Calculated properties

crystal & space group & system & functional & remark & result & experiment \\
\hline
ilmenite CdSnO3 & R-3 & - & LDA & - & calculated max. energy gap near E$_{F}$ 0.970 eV; calculated HOMO-LUMO energy gap ΔE$_{HL}$ 0.970 eV & band gap = 3.07 eV (ilmenite) \\
Sr3V2O8 & R-3m & - & HSE06 & - & calculated max. energy gap near E$_{F}$ 5.296 eV; calculated HOMO-LUMO energy gap ΔE$_{HL}$ 5.296 eV & optical gap = 3.75 eV (powder, diffuse reflectance edge) \\
chalcopyrite MgSiP2 & I-42d & W substituting for Si, 1 in 10 & evGW@r2SCAN & - & calculated max. energy gap near E$_{F}$ 1.531 eV; calculated HOMO-LUMO energy gap ΔE$_{HL}$ 0.441 eV & undoped MgSiP2 (chalcopyrite, I-42d): band gap = 2.34 eV (UV-vis-NIR transmittance) \\
β-BeO & - & Be-site Se, 3.12% Se & HSE06 & - & calculated max. energy gap near E$_{F}$ 3.571 eV; calculated HOMO-LUMO energy gap ΔE$_{HL}$ 3.571 eV & undoped BeO (wurtzite, P63mc): band gap = 10.63 eV (77 K, direct) \\
titanium ruthenium antimonide (Ti$_{2}$Ru$_{3}$Sb$_{2}$) & R3m & Sb-site Pb (11-fold site), 1 in 14 & PBEsol & - & calculated max. energy gap near E$_{F}$ 0.286 eV; calculated HOMO-LUMO energy gap ΔE$_{HL}$ 0.000 eV & - \\
Hg6SeTe5 & P2 & - & r2SCAN+SOC & - & calculated max. energy gap near E$_{F}$ 0.906 eV; calculated HOMO-LUMO energy gap ΔE$_{HL}$ 0.906 eV & - \\
lutetium vanadium oxide (LuVO$_{4}$) & C2/c & - & vdW-DF-cx & - & calculated max. energy gap near E$_{F}$ 2.728 eV; calculated HOMO-LUMO energy gap ΔE$_{HL}$ 2.728 eV & LuVO4 (I41/amd): band gap = 3.76 eV (optical absorption) \\
chalcopyrite AlCuS$_{2}$ & - & S-site Te, 1 in 16 & HSE06 & - & calculated max. energy gap near E$_{F}$ 2.747 eV; calculated HOMO-LUMO energy gap ΔE$_{HL}$ 2.747 eV & undoped AlCuS2 (chalcopyrite, I-42d): band gap = 3.49 eV (direct) \\
BBaS$_{3}$ & P1 & - & RS-DDH & - & calculated max. energy gap near E$_{F}$ 3.239 eV; calculated HOMO-LUMO energy gap ΔE$_{HL}$ 3.239 eV & - \\
half-Heusler RhSbTi & F$\bar{4}$3m & Ti-site Sc, 1 in 8 & RS-DDH & - & calculated max. energy gap near E$_{F}$ 0.878 eV; calculated HOMO-LUMO energy gap ΔE$_{HL}$ 0.000 eV & - \\
Sn3Ge3Si8 & R3m & - & HSE06 & - & calculated max. energy gap near E$_{F}$ 0.530 eV; calculated HOMO-LUMO energy gap ΔE$_{HL}$ 0.530 eV & - \\
β-O$_{7}$Si$_{2}$Y$_{2}$ & C2/m & Si-site Ru, 1 in 6 & MS1 & doubtful & calculated max. energy gap near E$_{F}$ 1.892 eV & - \\
SiSSe & Cmmm & I substituting for Se, 1 in 16 & r2SCAN+D4 & - & calculated max. energy gap near E$_{F}$ 2.202 eV; calculated HOMO-LUMO energy gap ΔE$_{HL}$ 0.000 eV & - \\
CdS$_{2}$SeZn$_{2}$ & Cm & Cd-site Ag (next to 4 S), 1 in 6 & r2SCAN+rVV10 & - & calculated max. energy gap near E$_{F}$ 1.637 eV; calculated HOMO-LUMO energy gap ΔE$_{HL}$ 0.000 eV & - \\
sodium strontium lanthanum fluoride (NaSrLaF$_{6}$) & P3 & F-site O (next to 8 F, 1 La, 1 Na and 2 Sr), 16.7% O & r2SCAN & - & calculated max. energy gap near E$_{F}$ 3.826 eV; calculated HOMO-LUMO energy gap ΔE$_{HL}$ 1.881 eV & - \\
tetragonal BaO$_{4}$W & - & W-site In, 1 in 8 & HSE06 & - & calculated max. energy gap near E$_{F}$ 3.652 eV; calculated HOMO-LUMO energy gap ΔE$_{HL}$ 0.391 eV; net spin magnetization integrated over the cell 3 μB; maximum local spin moment 0.670 μB & - \\
GeSi$_{7}$ & P$\bar{4}$m2 & - & optB88-vdW & - & calculated max. energy gap near E$_{F}$ 0.617 eV; calculated HOMO-LUMO energy gap ΔE$_{HL}$ 0.617 eV & - \\
magnesium oxide (MgO) & - & Mg-site Ga, 3.7% Ga & DD-r2SCANH & - & calculated max. energy gap near E$_{F}$ 4.896 eV; calculated HOMO-LUMO energy gap ΔE$_{HL}$ 2.313 eV & undoped MgO (Fm-3m): band gap = 8.0 eV (probably optical gap) \\
SSe$_{3}$TeZn$_{5}$ & R3m & S-site As, 1 in 4 & LDA & - & calculated max. energy gap near E$_{F}$ 0.498 eV; calculated HOMO-LUMO energy gap ΔE$_{HL}$ 0.000 eV & - \\
lithium thallium bismuth chloride (Li$_{2}$TlBiCl$_{6}$) & R$\bar{3}$ & Li-site Mg, 1 in 6 & DD-RSH-CAM & doubtful & calculated max. energy gap near E$_{F}$ 2.924 eV & - \\
O$_{7}$P$_{2}$Sr$_{2}$ & C2/m & - & PBEsol & - & calculated max. energy gap near E$_{F}$ 4.959 eV; calculated HOMO-LUMO energy gap ΔE$_{HL}$ 4.959 eV & - \\
BaCuO$_{7}$P$_{2}$ & P$\bar{1}$ & Ba-site Lu, 1 in 4 & r2SCAN & doubtful & calculated max. energy gap near E$_{F}$ 2.649 eV & - \\
zinc molybdenum oxide (ZnMoO$_{4}$) & P2/c & Mo-site Sb, 1 in 4 & DD-RSH-CAM & - & calculated max. energy gap near E$_{F}$ 2.661 eV; calculated HOMO-LUMO energy gap ΔE$_{HL}$ 0.929 eV; net spin magnetization integrated over the cell 1 μB; maximum local spin moment 0.456 μB & undoped ZnMoO4 (wolframite, P2/c): band gap = 3.22 eV \\
Mg3Al2Pb10S15 & P1 & close pair & HSE06 & - & calculated max. energy gap near E$_{F}$ 0.457 eV; calculated HOMO-LUMO energy gap ΔE$_{HL}$ 0.016 eV & - \\
ZnIn2MnO6 & R3 & Pb substituting for In (site 1 of 2), 1 in 8 & HSE06 & - & calculated max. energy gap near E$_{F}$ 1.468 eV; calculated HOMO-LUMO energy gap ΔE$_{HL}$ 1.084 eV; net spin magnetization integrated over the cell 11 μB; maximum local spin moment 2.779 μB & - \\
lutetium aluminum niobium oxide (Lu$_{2}$AlNbO$_{7}$) & Cm & neutral missing O atom (site 4 of 5), 33-atom cell & RS-DDH & - & calculated max. energy gap near E$_{F}$ 3.820 eV; calculated HOMO-LUMO energy gap ΔE$_{HL}$ 3.820 eV & - \\
delafossite AlCuO$_{2}$ & R$\bar{3}$m & Cu-site In, 1 in 7 & HSE06 & - & calculated max. energy gap near E$_{F}$ 1.579 eV; calculated HOMO-LUMO energy gap ΔE$_{HL}$ 1.579 eV & - \\
cesium rubidium magnesium bromide (CsRb$_{2}$MgBr$_{5}$) & Immm & - & DD-PBE0 & - & calculated max. energy gap near E$_{F}$ 6.708 eV; calculated HOMO-LUMO energy gap ΔE$_{HL}$ 6.708 eV & - \\
AgGeInSe$_{4}$ & I$\bar{4}$ & - & GW (G₀W₀@r2SCAN) & - & calculated max. energy gap near E$_{F}$ 1.834 eV; calculated HOMO-LUMO energy gap ΔE$_{HL}$ 1.834 eV & AgGeInSe4 (tetragonal): band gap = 1.58 eV \\
Sn3GeSi8 & P3m1 & neutral Sn-on-Si antisite (site 8 of 8), 48-atom cell & HISS & - & calculated max. energy gap near E$_{F}$ 0.591 eV; calculated HOMO-LUMO energy gap ΔE$_{HL}$ 0.591 eV & - \\
Mg2SiO4 & P-3m1 & Re substituting for Mg (site 1 of 2), 1 in 8 & HSE06+SOC & - & calculated max. energy gap near E$_{F}$ 3.959 eV & undoped Mg2SiO4 (forsterite, Pnma): band gap = 8.8 eV (298 K, approximate value) \\
B$_{2}$MnO$_{6}$Ti & R$\bar{3}$ & neutral missing Ti atom, 40-atom cell & HSE06 & doubtful & calculated max. energy gap near E$_{F}$ 1.322 eV & - \\